We ran r2SCAN on fluorite-type LuH2 [Fm-3m] (+2.25% biaxial strain in the (001) plane) (remark: without LO-TO splitting) and found that its ω_max(Γ) is 1201 1/cm. Experimentally, unstrained LuH2 (Fm-3m) has a highest zone-centre phonon of 1200 cm⁻¹ (powder, Raman spectroscopy).
When Al3As2P [P3m1, No. 156] is calculated with PET-OMAD-S (machine-learned potential) (remark: without LO-TO splitting), the ω_max(Γ) is 423 1/cm.
When ordered In0.5Ga0.5N [P-4m2, No. 115] is calculated with revPBE (remark: without LO-TO splitting), the ω_max(Γ) is 575 1/cm.
When MgAgAs-type HfNiSn (under biaxial strain of +1.2% in the (001) plane) is calculated with PBEsol (remark: without LO-TO splitting), the ω_max(Γ) is 224 1/cm.